PBE+D3(BJ) gives Bi2Sb2Se3Te3 (space group R3m, rhombohedral) (uniaxial strain ∥ [1-100]: +2%) a mean transverse strain of -0.660 %.
PBEsol predicts that Ti2NiCoO6 (space group R3, rhombohedral) (uniaxial strain ∥ [0001]: +1%) has a volume of 9.9 Å³ per atom.
rigid-ion Morse (force field) predicts that SnGeSi2O8 (space group Pmmm, orthorhombic) (uniaxial strain ∥ [010]: +2.4%) has a volume of 9.7 Å³ per atom.
PBE predicts that NiCoFe (space group Amm2, orthorhombic) (ε_biax = +3% in the (001) plane) has a net magnetic moment of 1.62 μB per atom. Experiment gives unstrained Fe0.3333Co0.3333Ni0.3333 (alloy, Fm-3m) a saturation moment per atom of 1.7 μB (5 K, SQUID magnetometry).
PET-OMat-S (machine-learned potential) predicts that ruthenium has a lowest optical phonon at the zone centre (negative if imaginary) of 188.6 cm⁻¹.
PBE predicts that B2 GaRu has a formation energy of -0.27 eV per atom. In experiments on it, the formation enthalpy is -70.8 kJ/mol (give or take 0.024, by direct synthesis calorimetry).
PBEsol predicts that NiPtFe2 (space group Cmmm, orthorhombic) (ε_biax = -1.5% in the (010) plane) has a volume of 12.0 Å³ per atom.
SevenNet-0 (machine-learned potential) predicts that GeZn3O4 (space group P3m1, trigonal) has a volume of 13.3 Å³ per atom.
PET-OMat-S (machine-learned potential) gives barium iron niobate (space group P4/mmm, tetragonal) (uniaxial strain ∥ [001]: +3.6%) (remark: not the ground state) a volume of 14.3 Å³ per atom.
r2SCAN gives an ultrathin sheet of molybdenum dioxide an electron affinity of 5.87 eV.
PBE gives MnCdTe2 (space group P4/mmm, tetragonal) (remark: not the ground state) a formation energy of -0.13 eV per atom.
r2SCAN predicts that an ultrathin sheet of Ga3Se2S has a mean distance to the nearest neighbour of 2.407 Å, a height between the outermost atoms of 4.827 Å, a lattice constant a of 3.709 Å, a lattice constant b of 19.26 Å and a mean distance from the Ga site to its 4 nearest neighbours of 2.425 Å.
r2SCAN gives Co4Ru2MoW (space group Amm2, orthorhombic) (ε_biax = +3% in the (001) plane) a calculated band gap of 0.00 eV.
SevenNet-0 (machine-learned potential) gives RbAgF3 (space group Pm-3m) (started as Cmmm) a bulk modulus of 42 GPa.
PBEsol gives HfOSe (space group F-43m) (remark: without LO-TO splitting) a highest zone-center phonon frequency of 254 cm⁻¹.
SevenNet-0 (machine-learned potential) predicts that CuBiF4 (space group R-3m) has a volume of 14.8 Å³ per atom.